According to HSE06@PBE, 10H-SiC [P3m1, #156] (ε = +2% along [0001], all other strain components zero) has a theoretical minimum vertical band gap of 4.152 eV. Experimentally, unstrained SiC (cubic, F-43m) has a smallest direct gap of 6.0 eV (300 K). At the HSE06@PBE level, Cs6O2BrI [P4/mmm, #123] shows a theoretical minimum vertical band gap of 1.639 eV. At the HSE06@PBE level, Sn4S7Se [R3m, #160] shows a theoretical minimum vertical band gap of 1.659 eV. According to PBE0, AlCl3 [C2/m, #12] (uniaxial [010] strain of +0.5%) has a theoretical minimum vertical band gap of 7.413 eV. At the HSEsol level, TiO2 (anatase) shows a theoretical minimum vertical band gap of 3.869 eV. Experimentally, TiO2 (I41/amd) has a smallest direct gap of 3.5 eV (anatase). According to HSE06@PBE, zinc-blende HfC [F-43m] (+3% uniaxial strain along [001], other dimensions held) has a theoretical minimum vertical band gap of 1.020 eV. According to GW (G₀W₀@PBE), wurtzite SiGe [P6_3mc, #186] has a theoretical minimum vertical band gap of 1.084 eV. According to DFT (LDA), GaAlPSb [Pmm2] has a theoretical minimum vertical band gap of 0.381 eV. At the r²SCAN0 level, BaTiO3 [Pm-3m, #221] (in the PbTiO3 lattice) shows a theoretical minimum vertical band gap of 4.355 eV. In the lab, unstrained BaTiO3 (Pm-3m) shows a band gap of 3.41 eV (thermal gap from high-temperature equilibrium conductivity (above 600 C), conductivity minimum vs PO2). According to DFT (r2SCAN), KScO2 [R-3m, #166] ((0001) in-plane biaxial strain of +0.8%) has a theoretical minimum vertical band gap of 4.580 eV. At the HSE06@PBE level, NaLiB2Br8 [Amm2, #38] shows a theoretical minimum vertical band gap of 5.894 eV. At the GW (G₀W₀@PBE) level, AlBN2 [P3m1, #156] (under an applied pressure of 8 GPa) shows a theoretical minimum vertical band gap of 6.935 eV. At the hybrid DFT (HSE06) level, ScZnAlO4 [R3m, #160] shows a theoretical minimum vertical band gap of 5.096 eV. According to HSEsol, Sr2CrN3 [P-1, #2] (under an applied pressure of 6 GPa) has a theoretical minimum vertical band gap of 1.959 eV. At the PBE0@PBE level, zircon-type ZrSiO4 (uniaxial [001] strain of -0.75%) shows a theoretical minimum vertical band gap of 7.959 eV. According to DFT-PBEsol, NaLi2O3 [Amm2, #38] has a theoretical minimum vertical band gap of 2.514 eV. At the PBE0@PBE level, Cd8S3Te5 [P3m1, #156] (uniaxial [0001] strain of -1%) shows a theoretical minimum vertical band gap of 1.510 eV. According to DFT (r2SCAN), LaYO3 [P3m1, #156] ((0001) in-plane biaxial strain of -1.2%) has a theoretical minimum vertical band gap of 4.953 eV. At the HSE06@PBE level, Ta2O5 [Pmm2, #25] shows a theoretical minimum vertical band gap of 4.542 eV. In the lab, Ta2O5 (Amm2) shows a band gap of 4.0 eV (powder, diffuse reflectance). At the DFT-PBEsol level, InAlSb2 [P-4m2] shows a theoretical minimum vertical band gap of 0.486 eV. At the HSE06@PBE level, Ca3SnBr8 [P3m1] shows a theoretical minimum vertical band gap of 3.291 eV. According to PBE+D3(BJ), InAlN2 [P3m1, #156] ((0001) in-plane biaxial strain of -2%) has a theoretical minimum vertical band gap of 0.876 eV. Experiment gives Al0.5In0.5N (alloy, wurtzite, P63mc) an optical gap of 2.56 eV (film, sputtered on sapphire, degenerate n-type 10^20-10^21 cm-3, Burstein-Moss shifted). According to GW (G₀W₀@PBE), Ge2SSe3 [C2, #5] has a theoretical minimum vertical band gap of 2.770 eV. According to HSE06@PBE, In4GaP5 [Imm2, #44] has a theoretical minimum vertical band gap of 1.394 eV. As measured, Ga0.2In0.8P (alloy, F-43m) has a band gap of 1.54 eV (single crystal, 300 K, direct, absorption). At the DFT-PBEsol level, YScO3 [P3m1, #156] (in the LaScO3 lattice) shows a theoretical minimum vertical band gap of 3.530 eV. According to PBE0@PBE, GeSi2N4 [Pm, #6] ((100) in-plane biaxial strain of +1.2%) has a theoretical minimum vertical band gap of 5.763 eV. At the hybrid DFT (HSE06) level, a 2D slab of ZrS2 shows a theoretical minimum vertical band gap of 2.607 eV. According to DFT-PBE, Li2PdH4 [I4/mmm] (-3% biaxial strain in the (001) plane) has a theoretical minimum vertical band gap of 2.114 eV. At the HSE06@PBE level, In3GaSe3S [P3m1, #156] shows a theoretical minimum vertical band gap of 1.055 eV. At the HSEsol level, CdZnS2 [P3m1, #156] ((0001) in-plane biaxial strain of -1.5%) shows a theoretical minimum vertical band gap of 2.166 eV. At the HSE06@PBE level, Ge6STe5 [P1, #1] ((001) in-plane biaxial strain of +0.5%) shows a theoretical minimum vertical band gap of 0.854 eV. According to DFT (r2SCAN), Be3MgS2Te2 [R3m, #160] has a theoretical minimum vertical band gap of 2.274 eV.